Simulation summary

With PET-OMat-S+D3(BJ) (machine-learned potential), we obtain for wurtzite CdSe (ε_[0001] = -0.5%, uniaxial) a lowest q = 0 optical phonon frequency ν_opt (minus sign if imaginary) of 31.20 cm-1.
With LDA, we obtain for O₃SbSc (P4mm) a hole effective mass mh* harmonically averaged over directions of 0.566 mₑ.
With PBEsol, we obtain for Ag₅In (Pmm2) a lattice parameter along the a axis of 3.019 Å, a lattice constant b of 4.687 Å, a lattice parameter c of 14.88 Å, a density ρ of 10.32 g cm⁻³ and an average nearest-neighbor distance of 2.847 Å.
With GLLB-SC, we obtain for HfO₄Zr (I4₁/a) a calculated VBM–CBM gap of 7.41 eV.
Calculations on B1 BrNa (at a pressure of 6 GPa) with PET-OMAD-S+D3(BJ) (machine-learned potential) yield a volume of 20.9 Å³ per atom. When BrNa (Fm-3m) at ambient pressure is measured, the volume is 26.64 Å³/atom (diffraction).
With PBE+D3(BJ), we obtain for Sb₂Te₃ (R3̄m) (ε_[112̄0] = -1.5%, uniaxial) a lattice parameter c of 29.99 Å, a density ρ of 6.648 g cm⁻³, an average nearest-neighbor distance of 3.027 Å, a smallest first-neighbour distance of antimony of 2.997 Å, a longest Sb–X distance (X = first-shell neighbor) of 3.149 Å and an avg. transverse strain εT of 0.498 %. As measured, unstrained Sb2Te3 (R-3m) has a density of 6.57 g/cm³. As measured, unstrained Sb2Te3 (tetradymite type, R-3m) has a = 4.264, c = 30.453 Å.
Calculations on Lu₄O₃Se₃ (Cm) with PBE yield a calculated VBM–CBM gap of 1.77 eV.
Calculations on C₂GeSi₃ (Cm) (under biaxial strain of +1.5% in the (001) plane) with GFN1-xTB (tight binding) yield a volume of 14.8 Å³ per atom.
With LDA (VWN), we obtain for AlBaHSi (P3m1) (ε_biax = +1% in the (0001) plane, all other strains zero) a hole effective mass mh* harmonically averaged over directions of 0.627 mₑ.
Calculations on ilmenite-type O₃SnZn (R3̄) (under biaxial strain of +3% in the (0001) plane) with rigid-ion Morse (force field) yield a volume of 11.7 Å³ per atom.
Calculations on CoNi (Pm-3m) with PET-OMat-S (machine-learned potential) yield a relative total energy (P2/m phase taken as zero) of 152.7 meV/atom.
With r²SCAN, we obtain for AlAs₄GaIn₂ (Cm) (remark: doubtful) a static dielectric constant ε0 of 13.6.
With GW (G0W0 from PBE), we obtain for cubic BaO₃Zr (Pm3̄m) (fixed PbZrO₃ cell) a calculated VBM–CBM gap of 4.68 eV. In the lab, unstrained BaO3Zr (cubic perovskite, Pm-3m) shows a band gap of 5.3 eV.
Calculations on Ti (Im-3m) with LAK yield an average DOS within approximately ±0.2 eV of the Fermi level of 2.358 states/eV per atom and a Fermi velocity averaged over the Fermi surface of 2.829 10⁵ m/s.
Calculations on C₂CrMo (R3̄m) (under biaxial strain of -1% in the (0001) plane) with MACE-MPA-0 (machine-learned potential) yield a volume of 9.3 Å³ per atom.
Calculations on Br₂N₂Sr₂Ti (I4/mmm) (at a pressure of 10 GPa) with PBEsol yield a lattice parameter along the a axis of 4.013 Å, a lattice parameter c of 14.73 Å, a density ρ of 5.753 g cm⁻³, an average nearest-neighbor distance of 2.353 Å, a smallest first-neighbour distance of strontium of 2.546 Å and a longest Sr–X distance (X = first-shell neighbor) of 2.546 Å.
With SevenNet-0 (machine-learned potential), we obtain for HfTiO4 (I-4m2) a volume of 13.0 Å³ per atom.
Calculations on a two-dimensional (2D) nanosheet of S₂V with r²SCAN (remark: doubtful) yield a work function φ of 5.49 eV.
With r²SCAN, we obtain for CaMn₂O₆Sc (Pmn2₁) a magnetization M of 0.70 μB per atom.
Calculations on CCr₂NNb₂ (P4mm) with PBEsol yield a volume of 11.1 Å³ per atom.
Calculations on MgZn₇ (P6̄m2) with r²SCAN yield an average DOS within approximately ±0.2 eV of the Fermi level of 0.211 states/eV per atom.
With PBE0@PBE, we obtain for S₈Sn₃Zr (R3̄m) a calculated VBM–CBM gap of 2.18 eV.
With PBE0, we obtain for CsNiCl3-type Br₃CdCs (ε_[0001] = +1%, uniaxial) a calculated VBM–CBM gap of 4.65 eV. Measurements on unstrained Br3CdCs (P63/mmc) find an optical gap of 4.1 eV (experimental value quoted from earlier work).
With SevenNet-0 (machine-learned potential), we obtain for Ga₅InSb₆ (R3) a bulk elastic modulus of 39 GPa.
With PBEsol, we obtain for As₂BIn₂Sb (Imm2) (under biaxial strain of -2.25% in the (001) plane) a longest B–X distance (X = first-shell neighbor) of 2.062 Å and a perpendicular strain ε⊥ along the (001) normal of 1.993 %.
Calculations on Al₂As₂InSb (P3m1) with r²SCAN yield a Voigt–Reuss–Hill shear modulus of 33.43 GPa, an E_Hill of 84.65 GPa, a C11 of 108.4 GPa, a C12 of 36.40 GPa and a C13 of 31.96 GPa.
Calculations on Ge₁₁Si (Cm) with mBJ yield a hole effective mass mh* harmonically averaged over directions of 0.126 mₑ.
Calculations on TiSi2O6 (C222) (-2% biaxial strain in the (001) plane) with PBE0 yield a calculated VBM–CBM gap of 6.59 eV.
Calculations on CdHgSe₃Zn (Imm2) with PET-OMAD-S (machine-learned potential) yield a volume of 26.3 Å³ per atom.
With MACE-MPA-0 (machine-learned potential), we obtain for Ba₂O₉Sn₃Sr (P3̄m1) a ΔHf of -2.33 eV/atom.
With PET-OMAD-S (machine-learned potential), we obtain for TaNb2C3 (I4/mmm) (remark: without LO-TO splitting) an ω_max(Γ) of 620 cm-1.
Calculations on γ-BrCu with r²SCAN yield a calculated minimum direct energy gap of 1.058 eV. Measurements on it find a band gap of 2.99 eV (zincblende).